Band gap, by material and method

YNiBC (P4/nmm)
- expt.: 0 eV (a metal, no gap)
- calculated, GGA-PBE: 0.00 eV
- calculated, r2SCAN+rVV10: 0.00 eV
- calculated, GGA-PBEsol: 0.00 eV
- calculated, r²SCAN: 0.00 eV
- calculated, LDA: 0.00 eV

demicheleite-(Cl) (BiSCl)
- expt.: 1.89 eV (experimental value quoted from Springer Materials)
- expt.: 1.9 eV (powder)
- calculated, LDA: 1.64 eV
- calculated, GW (G0W0@r2SCAN): 2.83 eV
- calculated, r²SCAN: 2.23 eV
- calculated, HSE: 2.56 eV
- calculated, GGA-PBEsol: 1.74 eV

ThRhSi3 (I4mm)
- expt.: 0 eV (tI10, a metal, no gap)
- calculated, r²SCAN: 0.00 eV
- calculated, r2SCAN+SOC: 0.00 eV
- calculated, LDA: 0.00 eV
- calculated, GGA-PBEsol: 0.00 eV

RbZn2(BO3)Cl2 (R32)
- expt.: 6.25 eV (optical gap, UV absorption edge)
- calculated, GW (G0W0@r2SCAN): 6.50 eV
- calculated, LDA: 3.84 eV
- calculated, HSE: 5.61 eV
- calculated, r²SCAN: 4.37 eV
- calculated, GGA-PBE: 3.72 eV

Fe(SCN)2 (C2/m)
- expt.: 3.2 eV (powder, diffuse reflectance)
- calculated, LDA: 0.49 eV
- calculated, r2SCAN+rVV10: 0.78 eV
- calculated, r²SCAN: 0.81 eV
- calculated, HSE: 2.92 eV
- calculated, GGA-PBEsol: 0.00 eV

ThTl3 (Pm-3m)
- expt.: 0 eV (a metal, no gap)
- calculated, r2SCAN+SOC: 0.00 eV
- calculated, r²SCAN: 0.00 eV
- calculated, optB86b-vdW: 0.00 eV
- calculated, GGA-PBEsol: 0.00 eV

ThAsSe (P4/nmm)
- expt.: 0 eV (metallic, no gap)
- calculated, r2SCAN+rVV10: 0.00 eV
- calculated, HSE: 0.00 eV
- calculated, GGA-PBEsol: 0.00 eV
- calculated, r²SCAN: 0.00 eV

YFe2Ge2 (I4/mmm)
- expt.: 0 eV (a metal, no gap)
- calculated, HSE: 0.00 eV
- calculated, LDA: 0.00 eV
- calculated, r²SCAN: 0.00 eV
- calculated, GGA-PBE: 0.00 eV
- calculated, PBEsol+DMFT: 0.00 eV